| formula | symmetry | case | method | remark | result | observed |
|---|---|---|---|---|---|---|
| Re2 S5 Te1 W1 | P3m1 | - | r2SCAN+D3(BJ) | - | frequency of the lowest Γ-point optical mode (negative values denote imaginary frequencies) 18.17 cm^-1 | - |
| As2 Nb1 Ta1 | Pc | - | MS-B86bl | - | calculated band gap E_g 0.00 eV | - |
| tetragonal ZrO2 | - | - | TM | - | mean atomic volume 11.3 Å3/atom | volume = 11.13 Å³/atom (diffraction) |
| Ru1 Si1 Y2 | Amm2 | - | WC | - | mean atomic volume 21.2 Å3/atom | - |
| In2 O3 | P63/mmc | - | PBEsol | without LO-TO splitting | maximum zone-center phonon frequency (no LO-TO splitting) 600 cm^-1 | In2 O3 (cubic bixbyite, Ia-3): highest zone-centre phonon = 636.2 cm⁻¹ (single crystal, 10 K, Raman spectroscopy) |
| Al3 Cu2 Ir1 | P-3m1 | - | HSE06 | - | calculated band gap E_g 0.00 eV | - |
| As1 Ba1 Ca1 In2 P1 | C2/m | - | HSE06 | - | calculated band gap E_g 0.68 eV | - |
| Ga1 Mo6 Pt1 | Pm-3 | - | HISS+SOC | - | calculated band gap E_g 0.00 eV | - |
| Al1 N1 Zr2 | R-3m | on the lattice of Zr2InN | SevenNet-0 (machine-learned potential) | without LO-TO splitting | maximum zone-center phonon frequency (no LO-TO splitting) 377 cm^-1 | - |
| LiNbO3-type NiPbO3 | - | - | PET-OMat-S (machine-learned potential) | doubtful: it relaxed to a cell whose proportions differ from the given one's by over 8%; without LO-TO splitting | maximum zone-center phonon frequency (no LO-TO splitting) 538 cm^-1 | - |
| Cu1 Se2 Y1 | C2/m | on the lattice of ScCuSe2 | r2SCAN | - | average nearest-neighbour interatomic distance 2.486 Å; average distance from the Y site to its 9 nearest neighbors 2.935 Å | - |
| Ge2 S1 Sn2 Te3 | R3m | - | r2SCAN | - | frequency of the lowest Γ-point optical mode (negative values denote imaginary frequencies) 36.23 cm^-1 | - |
| V5Pt | Cmmm | - | r2SCAN | - | mass per unit volume 9.254 g/cm³; average nearest-neighbour interatomic distance 2.521 Å; lattice constant a 4.327 Å; length of lattice vector b 12.32 Å; c lattice constant 3.027 Å; average distance from the Pt site to its 14 nearest neighbors 2.787 Å | - |
| As1 Li1 Sr1 | P4/nmm | on the lattice of LiSrP | HISS+SOC | - | calculated band gap E_g 1.45 eV | - |
| C4 Cr1 Nb3 | Pm-3m | -2% biaxial strain in the (001) plane | r2SCAN+SOC | - | D(E) averaged from about 0.2 eV below to about 0.2 eV above E_F 0.299 states/eV per atom; highest spin magnetic moment among all atomic sites 2.437 μB; maximum on-site orbital magnetic moment (absolute value) 0.011 μB | - |
| Pt2AgAu | P2/m | - | HSE06 | - | frequency of the lowest Γ-point optical mode (negative values denote imaginary frequencies) 65.14 cm^-1 | - |
| Nb1 P2 | C2/m | - | PBEsol | - | G_VRH 110.3 GPa; E_VRH 271.1 GPa; Poisson's ratio from the Hill-averaged bulk and shear moduli 0.229; longitudinal sound velocity v_l (polycrystalline) 7.557 km/s; polycrystalline shear wave velocity 4.481 km/s; θ_D from the mean sound velocity 591.3 K | - |
| Ag3 As2 Fr1 Rb2 | R-3m | - | PBEsol | - | B_0 24 GPa | - |
| As1 Ga3 P2 | C2/m | - | GFN1-xTB (tight binding) | - | mean atomic volume 24.1 Å3/atom | - |
| Au1 Cs1 O8 Se2 | P-1 | - | MACE-MPA-0+D3(BJ) (machine-learned potential) | - | frequency of the lowest Γ-point optical mode (negative values denote imaginary frequencies) 36.77 cm^-1 | - |
| alpha-CdP2 | - | - | r2SCAN50 | - | calculated smallest valence-to-conduction band gap at the same k-point 4.639 eV | CdP2 (P43212): band gap = 2.02 eV (single crystal, 293 K) |
| Nb2 Pt1 | I4/mcm | - | TASK | - | D(E) averaged from about 0.2 eV below to about 0.2 eV above E_F 0.802 states/eV per atom | - |
| In1 K2 Li1 Se1 Te1 | I212121 | - | r2SCAN+D4 | - | electron effective mass m* 0.33 m0 | - |
| Hf1 Si1 Ti1 | Ima2 | - | LDA | - | mean atomic volume 16.3 Å3/atom | - |
| Al1 Ga1 In2 Se4 | C2 | +1.5% biaxial strain in the (001) plane | PBEsol | without LO-TO splitting | maximum zone-center phonon frequency (no LO-TO splitting) 357 cm^-1 | - |
| S4 Sn1 Ti1 | I-4 | - | PBEsol+DMFT | - | largest long-lived d-shell local moment in the paramagnetic state 0.000 μB; largest instantaneous d-shell moment m_inst 1.466 μB | - |
| Ba1 P2 Pt1 | P2/m | - | r2SCAN | - | mass per unit volume 6.987 g/cm³; average nearest-neighbour interatomic distance 2.526 Å; lattice constant a 4.583 Å; length of lattice vector b 3.918 Å; c lattice constant 5.282 Å; conventional unit-cell parameter β 98.80 degrees | - |
| ZrTe | P4/nmm | +2.4% biaxial strain in the (001) plane | r2SCAN+D3(BJ) | - | mean atomic volume 25.7 Å3/atom | unstrained ZrTe (P-6m2): volume = 23.68 Å³/atom (diffraction) |
| SrCaBi4O8 | Cm | +2.4% biaxial strain in the (100) plane | rVV10 | - | mean atomic volume 18.6 Å3/atom | - |
| Ag2TiS3 | Cc | - | HSE06 | - | formation energy from the elements -0.77 eV per atom | - |
| Nb2Se | P4/nmm | - | rVV10 | - | formation energy from the elements -0.48 eV per atom | - |
| La1 S6 Sb1 Sn1 | P312 | - | TASK | - | directionally averaged hole effective mass (harmonic mean) 1.555 m0 | - |